First-principles data

MACE-MPA-0 (machine-learned potential) run on Cu2OSe (C2) (remark: doubtful) finished: bulk elastic modulus = 77 GPa
PBEsol run on PtAs2 (C2/c) finished: heat of formation = -0.34 eV/atom [observed: PtAs2 (Pa-3): formation enthalpy -175.7 kJ/mol (powder, 298 K, torsion effusion decomposition pressures)]
LDA run on InTe, sheet, two layers, turned 180°, Te over a hollow finished: calculated energy gap = 0.84 eV
GFN1-xTB (tight binding) run on ordered W0.5Mo0.5SeS (P-6m2), 2 + 2 superlattice finished: C33 = 78.61 GPa, C44 = 9.35 GPa, max. Γ phonon freq. (computed cell) = 436.2 cm-1, Poisson's ratio (Voigt–Reuss–Hill average) = 0.267
LDA run on Hf2Mo2CN3 (P3m1) finished: calculated energy gap = 0.00 eV
LDA run on InBN2 (P3m1) finished: m_e* = 0.18 mₑ
rVV10 run on GaSe, two-dimensional crystal, two layers, turned 180°, Se over Ga finished: calculated minimum vertical band gap = 1.458 eV
HSE06 run on In3NPAs (P3m1) finished: calculated energy gap = 0.00 eV